DFT results

According to HSE06+D3, a sheet of TeS2 in C2 (4 layers) has a calculated smallest direct gap of 2.632 eV and a hole mass (harmonic mean over directions) of 0.947 m_e. According to PBEsol+D3(BJ), I6Li2Te in No. 148 has a calculated smallest direct gap of 2.117 eV. At the HSE06 hybrid DFT level, the (010) surface of Al4GaP3As2 in Cm (3.9 Å film) shows a calculated smallest direct gap of 2.864 eV. At the r2SCAN meta-GGA level, Br3KTl2 (010) in No. 71 (6.5 Å film) shows a calculated smallest direct gap of 3.779 eV. At the sX-LDA level, ordered Mg0.5Hg0.5I (11-20) in No. 166 (10.2 Å film) shows a calculated smallest direct gap of 2.269 eV. At the HSE06 hybrid DFT level, fluorite-type barium fluoride (110) (10.9 Å film) shows a calculated smallest direct gap of 7.229 eV. Experiment gives bulk BaF2 (fluorite, Fm-3m) a smallest direct gap of 11.0 eV (single crystal, Γ15-Γ1 interband transition, above exciton peak, reflection spectra). At the HSE06 hybrid DFT level, Cd3Mg2SSe4 (11-20) in No. 160 (4.2 Å film) shows a calculated smallest direct gap of 3.290 eV. At the HSE06 hybrid DFT level, Cs2MgSnTe4 in No. 121 shows a calculated smallest direct gap of 2.295 eV. At the HSE06 hybrid DFT level, the (010) surface of AgZnGaS3 in Cm (3.8 Å film) shows a calculated smallest direct gap of 3.332 eV. According to HSE06@PBE, the (11-20) surface of AlGaN2 in P3m1 (7.9 Å film) has a calculated smallest direct gap of 3.382 eV. At the DFT-LDA level, a sheet of WMo4Se10 in Cm (1 layer) shows a calculated smallest direct gap of 1.502 eV. Experimentally, bulk Mo0.8W0.2Se2 (alloy, P63/mmc) has a smallest direct gap of 1.55 eV (single crystal, 300 K, A exciton transition energy, exciton binding not added, piezoreflectance). At the GW (G0W0@PBEsol) level, the (10-10) surface of Tl2ZrF6 in P-3m1 (5.3 Å film) (remark: doubtful) shows a calculated smallest direct gap of 9.082 eV. According to HSE06+D3, a freestanding sheet of AlAsSSi in No. 156 (1 layer) has a calculated smallest direct gap of 3.243 eV and a hole mass (harmonic mean over directions) of 0.175 m_e. At the HSE06 hybrid DFT level, δ-NOTa (110) (9.7 Å film) shows a calculated smallest direct gap of 3.196 eV. When bulk NOTa (C2/m) is measured, the smallest direct gap is 2.59 eV (powder, optical). At the HSE06 hybrid DFT level, Cs3FH2 (110) in No. 139 (12.2 Å film) shows a calculated smallest direct gap of 3.523 eV. According to EV93, I3InSn (11-20) in No. 148 (8.0 Å film) has a calculated smallest direct gap of 2.116 eV.